Calculated properties

Compound  Space group  Theory  Result  experiment
WMoSe₂Te₂  P-6m2, #187  SevenNet-0+D3(BJ) (machine-learned potential)  c44 9.47 GPa  -
Ba2PbSnF8  P4mm  PET-MAD-S 1.6+D3(BJ) (machine-learned potential)  c44 19.13 GPa  -
NbSi₄CGe₄  R3m, #160  MACE-MPA-0 (machine-learned potential)  c44 16.78 GPa  -
Al3Ga3WO12  R3  PET-OMAD-S (machine-learned potential)  c44 125.4 GPa; Voigt-Reuss-Hill Poisson ratio ν_VRH 0.300; polycrystalline longitudinal sound velocity 7.516 km/s; shear sound speed (polycrystalline) 4.015 km/s; θD from the mean sound velocity 629.5 K  -
vanadium  Im-3m, #229  LDA  c44 8.70 GPa; Voigt-Reuss-Hill Poisson ratio ν_VRH 0.443; polycrystalline longitudinal sound velocity 6.016 km/s; shear sound speed (polycrystalline) 1.921 km/s; θD from the mean sound velocity 280.1 K  C44 = 43.2 GPa (cubic, single crystal, 300 K), Poisson's ratio = 0.365 (bcc), longitudinal speed of sound = 6 km/s (polycrystal, 293 K), transverse speed of sound = 2.78 km/s (bcc), Debye temperature = 390 K (bcc, mean value)
WMoCuAl₅  P4/mmm, #123  EAM (force field)  c44 42.35 GPa; Voigt-Reuss-Hill Poisson ratio ν_VRH 0.355  -
Hf₄TiCN₄  R3m, #160  SevenNet-l3i5 (machine-learned potential)  c44 145.8 GPa; Voigt-Reuss-Hill Poisson ratio ν_VRH 0.277; polycrystalline longitudinal sound velocity 5.855 km/s; shear sound speed (polycrystalline) 3.251 km/s; θD from the mean sound velocity 478.2 K  Hf4TiCN4 (alloy, Fm-3m): Poisson's ratio = 0.25 (sound velocity)
Cu  Fm-3m  r2SCAN+rVV10  c44 97.10 GPa; Voigt-Reuss-Hill Poisson ratio ν_VRH 0.342; polycrystalline longitudinal sound velocity 5.199 km/s; shear sound speed (polycrystalline) 2.546 km/s; θD from the mean sound velocity 379.6 K  C44 = 75.4 GPa (fcc), Poisson's ratio = 0.343 (rolled), longitudinal speed of sound = 4.6 km/s (commercially pure copper M2), transverse speed of sound = 2270 m/s (298 K, rolled), Debye temperature = 320 K (approximate, rounded value)
InGa₂PAs₂  P3m1, #156  LDA  c44 34.85 GPa; Voigt-Reuss-Hill Poisson ratio ν_VRH 0.267; empirically estimated Vickers hardness 5.900 GPa; polycrystalline longitudinal sound velocity 4.875 km/s; shear sound speed (polycrystalline) 2.748 km/s; θD from the mean sound velocity 318.8 K  -
Au  Fm-3m  r2SCAN  c44 28.83 GPa  C44 = 42 GPa (fcc, 298 K)
GeSi5  P3m1  PET-OMat-S (machine-learned potential)  c44 51.87 GPa; Voigt-Reuss-Hill Poisson ratio ν_VRH 0.215; empirically estimated Vickers hardness 8.757 GPa; polycrystalline longitudinal sound velocity 7.523 km/s; shear sound speed (polycrystalline) 4.532 km/s; θD from the mean sound velocity 541.8 K  -
YSc₂InAs₄  I4/mmm, #139  PET-MAD-S 1.6 (machine-learned potential)  c44 30.80 GPa; Voigt-Reuss-Hill Poisson ratio ν_VRH 0.278; polycrystalline longitudinal sound velocity 4.857 km/s; shear sound speed (polycrystalline) 2.695 km/s; θD from the mean sound velocity 316.6 K  -